Simulation summary

Ru4GeSi3 (R3), neutral H interstitial, 32-atom cell, from the pure elements
functional: GGA-PBEsol
E$_{f}$: 0.55 eV

InGa$_{5}$N$_{6}$ (#156), Si substituting for Ga ($\mathrm{Si_{Ga}}$) (site 1 of 5), 20% Si
functional: GGA-PBE
lattice constant a: 3.261 Å
c-axis length: 16.05 Å
mean distance between the dopant and its 4 nearest neighbours: 1.900 Å
relative change in volume per atom: -0.928 %

Si$_{4}$Ge$_{3}$Sn (#1), neutral Sn-on-Si antisite ($\mathrm{Sn_{Si}}$) (next to 2 Ge and 2 Si), 32-atom cell
functional: LDA
calculated largest energy gap near the Fermi level: 0.216 eV
calculated energy of the lowest unoccupied state relative to the highest occupied state: 0.216 eV

Ga$_{3}$Al$_{3}$As$_{5}$Sb (#156), neutral missing As atom ($\mathrm{V_{As}}$) (site 1 of 5), 36-atom cell
functional: GGA-PBE
average nearest-neighbor outward relaxation at the defect site: -0.514 Å
largest displacement magnitude among host-lattice atoms: 1.351 Å

marcasite-type RuSb$_{2}$ (#58), (010)-oriented surface, 16.7 Å film
functional: r²SCAN
work function: 4.77 eV

diamond-cubic Ge, substitutional Si dopant ($\mathrm{Si_{Ge}}$), 1 in 54
functional: r2SCAN0
calculated largest energy gap near the Fermi level: 1.396 eV
calculated energy of the lowest unoccupied state relative to the highest occupied state: 1.396 eV

Hf$_{2}$Sn$_{2}$Se$_{3}$S$_{5}$ (#8)
functional: PBE+D3(BJ)
V/N: 23.4 Å³ per atom

CdZnMo$_{2}$O$_{8}$ (#3)
functional: PET-MAD-S 1.6 (machine-learned potential)
V/N: 11.7 Å³ per atom

Ga$_{2}$AlSb$_{3}$ (#8)
functional: GGA-PBEsol
lattice constant a: 18.84 Å
b lattice parameter: 4.343 Å
c-axis length: 8.687 Å
theoretical density: 5.105 g/cm3
average nearest-neighbor distance: 2.651 Å
lattice angle β of the conventional cell: 103.3 deg

InSb (Pa-3), (001) surface, 4.0 Å film
functional: GGA-PBE
conduction band minimum below the vacuum level: 3.71 eV
observed: InSb (F-43m): electron affinity = 4.59 eV

beta-Si3N4 (P63/m), (0001) surface, 7.3 Å film
functional: r²SCAN
remark: doubtful: it includes the strain energy of another functional's geometry
surface energy: 3.01 J/m²
observed: Si3N4 (phase not stated): mean surface energy = 1.8 J/m² (clean powder surface)

MgZn2Cd3O6 (P3m1)
functional: r²SCAN
effective mass of electrons: 0.15 m_0